DFT results

compound & symmetry & case & theory & result & lab value \\
\hline
Sr$_3$CeTh$_2$N$_6$ & C2/m, #12 & - & DFT-r2SCAN & computed smallest direct gap 1.31 eV; computed fundamental gap including spin–orbit effects 1.08 eV & - \\
NiSnF$_6$ & C2/m, #12 & - & r²SCAN+U & average spin moment per Ni atom including induced moments 2 μB & - \\
YCrTeO$_6$ & P-31c, #163 & - & r²SCAN+U & bulk-to-shear modulus ratio 2.03; speed of sound (longitudinal) 6.99 km/s; transverse sound velocity 3.81 km/s; average elastic wave velocity v$_m$ 4.25 km/s; θ$_{Debye}$ 549 K; theoretical minimum κ$_L$ 1.5 W/mK & - \\
BaMgNiH$_4$ & P2$_1$3, #198 & - & r²SCAN shifted to the HSE06 gap & optical absorption coefficient for vertical transitions at a wavelength of 589 nm 0.00 per μm; ideal PCE at 0.5 μm absorber thickness (direct transitions only) 8.9 % & - \\
Mg$_3$MnSe$_4$ & P-43m, #215 & - & r²SCAN+rVV10 & V$_{zz}$ at the Mg nucleus 0.042 ×10²¹ V/m²; EFG asymmetry parameter η at the Mg site 0.00; modulus of the magnesium nuclear quadrupole coupling e²Qq/h 0.203 MHz; max. NQR freq. (Mg) 0.061 MHz; V$_{zz}$ at the Mn nucleus 0.011 ×10²¹ V/m²; EFG asymmetry parameter η at the Mn site 0.00 & - \\
Ti2Mn2RhIrSi2 & P-4m2 & - & DFT-r2SCAN & cell volume per atom 12.6 Å3/atom & - \\
LaIr$_2$Ga$_5$ & Immm, #71 & Mössbauer signal from 193Ir nuclei & DFT-r2SCAN & δ(Ir) relative to metallic Ir 0.52 mm/s & - \\
CaMn(SO$_4$)$_2$ & C2/m, #12 & - & r²SCAN+U & electron effective mass 7.10 m₀ & - \\
Pm$_2$MnCl$_8$ & C2/m, #12 & - & r²SCAN+U+rVV10 & ΔH$_f$ -2.35 eV atom⁻¹ & - \\
AlS$_5$Sr$_2$Zr & Cmc2$_1$, no. 36 & - & DFT-r2SCAN & g(E$_F$) 0.25 per eV per atom & - \\
Ta$_3$VMo$_2$ & P4/mmm, #123 & - & DFT-r2SCAN & ΔH$_f$ -0.14 eV atom⁻¹ & - \\
C13H11CdCl2NO5 & P21 & - & r²SCAN+rVV10 & distance between the nearest cadmium and oxygen atoms 2.33 angstrom; distance between the nearest cadmium and chlorine atoms 2.56 angstrom & - \\
CaNi$_2$Pt & R-3m, #166 & - & DFT-r2SCAN & (ρλ)_max (worst transport axis) 19.3 ×10⁻¹⁶ Ω m²; spin polarization of the current 15 % & - \\
PtTe & R-3m, #166 & - & DFT-HSE06 & computed fundamental gap including spin–orbit effects 0.00 eV & band gap = 0 eV (a metal, no gap) \\
MgSc$_2$Zr$_3$N$_6$ & C2/m, #12 & - & DFT-r2SCAN & (ρλ)_max (worst transport axis) 15.6 ×10⁻¹⁶ Ω m² & - \\
C$_8$H$_{11}$N$_5$ & P-1, #2 & - & r²SCAN+rVV10 & ΔE$_{hull}$ 334 meV atom⁻¹; cohesive energy 4.54 eV atom⁻¹; theoretical density 1.36 g cm⁻³ & - \\